2H-barium manganese trioxide (space group P63/mmc), -2% biaxial strain in the (10-10) plane | SevenNet-0 (machine-learned potential) (remark: not the ground state) | V/N: 14.0 Å³/atom; vs observed: unstrained BaMnO3 (P63/mmc): volume = 13.54 Å³/atom (diffraction)